Computed values

## BiAg₂BaAs in P4/nmm, #129
r²SCAN+rVV10 results
shear modulus: 25.7 GPa
Young's modulus: 67.4 GPa
Poisson ratio: 0.31
density: 8.21 g/cm³
hydrostatic bulk modulus: 60.1 GPa
universal anisotropy index: 0.11

## GaCuSeS in Cc, #9
r2SCAN results
shear modulus: 35.7 GPa
Young's modulus: 92.7 GPa
Poisson ratio: 0.30
density: 5.04 g/cm³
hydrostatic bulk modulus: 77.1 GPa
universal anisotropy index: 0.80

## Mg₂Y₃C in Cmmm, #65
r2SCAN results
shear modulus: 30.0 GPa
Young's modulus: 74.7 GPa
Poisson ratio: 0.24
density: 3.64 g/cm³
hydrostatic bulk modulus: 47.2 GPa
universal anisotropy index: 1.1

## GaZnON in Pca2₁, #29
r2SCAN results
shear modulus: 73.1 GPa
Young's modulus: 192 GPa
Poisson ratio: 0.31
density: 5.91 g/cm³
hydrostatic bulk modulus: 170 GPa
universal anisotropy index: 0.19

## Sn₃AuSr in I4mm, #107
r2SCAN results
shear modulus: 10.6 GPa
Young's modulus: 30.0 GPa
Poisson ratio: 0.41
density: 7.66 g/cm³
hydrostatic bulk modulus: 57.4 GPa
universal anisotropy index: 1.9

## WSi in P4/nmm, #129
r2SCAN results
shear modulus: 182 GPa
Young's modulus: 442 GPa
Poisson ratio: 0.21
density: 12.6 g/cm³
hydrostatic bulk modulus: 256 GPa
universal anisotropy index: 0.43

## CaNa₃B₅O₁₀ in P-1, #2
r2SCAN results
shear modulus: 20.5 GPa
Young's modulus: 53.9 GPa
Poisson ratio: 0.32
density: 2.44 g/cm³
hydrostatic bulk modulus: 41.1 GPa
universal anisotropy index: 1.9
measured: density 2.429 g/cm³ (single crystal, calculated from X-ray cell, X-ray diffraction)

## LaNiSn3 in Cmmm
r2SCAN results
shear modulus: 47.7 GPa
Young's modulus: 119 GPa
Poisson ratio: 0.25
density: 7.53 g/cm³
hydrostatic bulk modulus: 76.9 GPa
universal anisotropy index: 0.15

## GaAgRhBa₂ in P4/nmm, #129
r2SCAN results
shear modulus: 12.7 GPa
Young's modulus: 32.2 GPa
Poisson ratio: 0.27
density: 5.69 g/cm³
hydrostatic bulk modulus: 17.0 GPa
universal anisotropy index: 3.7

## Mn₄WTa₅ in P4/mmm, #123
r2SCAN results
shear modulus: 108 GPa
Young's modulus: 284 GPa
Poisson ratio: 0.31
density: 14.8 g/cm³
hydrostatic bulk modulus: 253 GPa
universal anisotropy index: 0.26

## SnAlAu₄Mg₂ in R-3m, #166
r2SCAN results
shear modulus: 14.2 GPa
Young's modulus: 40.5 GPa
Poisson ratio: 0.43
density: 11.3 g/cm³
hydrostatic bulk modulus: 90.0 GPa
universal anisotropy index: 10

## Ba2CuO4 in I4/mmm
r2SCAN results
shear modulus: 47.5 GPa
Young's modulus: 123 GPa
Poisson ratio: 0.29
density: 6.44 g/cm³
hydrostatic bulk modulus: 99.0 GPa
universal anisotropy index: 0.33

## SnTlSbO₆ in P4₂nm, #102
r2SCAN results
shear modulus: 75.4 GPa
Young's modulus: 199 GPa
Poisson ratio: 0.32
density: 7.88 g/cm³
hydrostatic bulk modulus: 181 GPa
universal anisotropy index: 1.9

## Rh₄ZrLa₂Sb₃ in P-4m2, #115
r2SCAN results
shear modulus: 28.0 GPa
Young's modulus: 77.6 GPa
Poisson ratio: 0.39
density: 8.77 g/cm³
hydrostatic bulk modulus: 111 GPa
universal anisotropy index: 0.93

## C₄₄H₂₆ in P-1, #2
r²SCAN+rVV10 results
shear modulus: 4.5 GPa
Young's modulus: 12.2 GPa
Poisson ratio: 0.35
density: 1.43 g/cm³
hydrostatic bulk modulus: 12.6 GPa
universal anisotropy index: 6.7

## PtSr₂BaO₆ in P2₁/c, #14
r2SCAN results
shear modulus: 33.5 GPa
Young's modulus: 89.8 GPa
Poisson ratio: 0.34
density: 6.39 g/cm³
hydrostatic bulk modulus: 92.6 GPa
universal anisotropy index: 0.48

## Y₂Te₃ in C2/m, #12
r²SCAN+rVV10 results
shear modulus: 24.2 GPa
Young's modulus: 59.5 GPa
Poisson ratio: 0.23
density: 5.39 g/cm³
hydrostatic bulk modulus: 36.6 GPa
universal anisotropy index: 0.33

## Ca2PdSi3 in P6/mmm
r2SCAN results
shear modulus: 50.9 GPa
Young's modulus: 125 GPa
Poisson ratio: 0.23
density: 3.64 g/cm³
hydrostatic bulk modulus: 70.0 GPa
universal anisotropy index: 0.69

## Sn₂Al₂S₅ in Pna2₁, #33
r2SCAN results
shear modulus: 16.6 GPa
Young's modulus: 41.1 GPa
Poisson ratio: 0.24
density: 3.44 g/cm³
hydrostatic bulk modulus: 26.4 GPa
universal anisotropy index: 0.59

## K₂VO₆P in P2₁/c, #14
r2SCAN results
shear modulus: 12.8 GPa
Young's modulus: 32.5 GPa
Poisson ratio: 0.27
density: 2.63 g/cm³
hydrostatic bulk modulus: 22.9 GPa
universal anisotropy index: 0.46

## Nb₂Sr₆O₁₁ in P1, #1
r2SCAN results
shear modulus: 49.2 GPa
Young's modulus: 127 GPa
Poisson ratio: 0.29
density: 5.03 g/cm³
hydrostatic bulk modulus: 98.3 GPa
universal anisotropy index: 0.15

## GaMnMgO₄ in P4₁22, #91
r²SCAN+U results
shear modulus: 88.1 GPa
Young's modulus: 227 GPa
Poisson ratio: 0.29
density: 4.88 g/cm³
hydrostatic bulk modulus: 177 GPa
universal anisotropy index: 0.44

## Mg₂Ge in P-62m, #189
r2SCAN results
shear modulus: 35.4 GPa
Young's modulus: 88.4 GPa
Poisson ratio: 0.25
density: 3.38 g/cm³
hydrostatic bulk modulus: 58.5 GPa
universal anisotropy index: 0.19
measured: Mg2Ge (Fm-3m): shear modulus 46.9 GPa (single crystal, isotropic average of measured single-crystal elastic constants), bulk modulus 54.6 GPa (Voigt average from measured stiffnesses); Mg2Ge (antifluorite, Fm-3m): density 3.08 g/cm³

## LiNaPo in P4/nmm, #129
r²SCAN+rVV10 results
shear modulus: 14.0 GPa
Young's modulus: 34.8 GPa
Poisson ratio: 0.25
density: 4.97 g/cm³
hydrostatic bulk modulus: 22.8 GPa
universal anisotropy index: 0.26